Calculated properties

formula; symmetry; case; functional; result; experimental value
Ba₂ZrO₂Se₂; #139; -; SevenNet-0 (machine-learned potential); V/N 23 Å3/atom; -
sodium aluminum hydride Na₂AlH₅; #123; +3.6% biaxial strain in the (110) plane, other dimensions held; EV93; CBM effective mass 0.48 m0; -
wilkmanite (trinickel tetraselenide); #12; -; r²SCAN; "unit-cell edge length a 12.05 Å; b 3.625 Å; unit cell dimension c 6.145 Å; density 7.033 g/cm3; mean distance to the closest neighbouring atom 2.411 Å; conventional unit cell angle β 120.1 deg"; a = 12.15 Å (powder, diffraction, on the paper's own axes), density = 6.88 g/cm³ (wilkmanite)
magnesium mercury zinc sulfide Mg₃HgZn₂S₆; #1; Cm order with 40% unlike pairs; PET-MAD-S 1.6 (machine-learned potential); V/N 22 Å3/atom; -
Cu3Se2; R32; +3.6% biaxial strain in the (0001) plane, other dimensions held; HSE; calculated band-gap energy 0.0 eV; -
C₁₄H₈CuN₆O₂; #2; at 3 GPa; rVV10; calculated band-gap energy 0.6 eV; -
Hf₃V₅Zn₂ intermetallic; #38; -; PET-OMat-S (machine-learned potential); lowest zone-centre optic mode frequency (negative when imaginary) 41.82 cm-1; -
sodium yttrium indium iodide NaYIn₂I₆; #146; -; GGA-PBEsol; V/N 41 Å3/atom; -
ordered Cs₀.₇₅K₀.₂₅O₂; #5; -; r²SCAN; calculated band-gap energy 0.0 eV; -
ordered GaTe₀.₅S₀.₅; #160; -3% uniaxial strain along [1-100]; rev-vdW-DF2; calculated smallest valence-to-conduction band gap at the same k-point 0.371 eV; -
Pb3BiO6; R-3; -; OFR2; average DOS within approximately ±0.2 eV of the Fermi level 0.122 states/eV per atom; -
sodium lithium selenide NaLiSe; #67; -; MACE-MPA-0 (machine-learned potential); bulk modulus B_0 25 GPa; -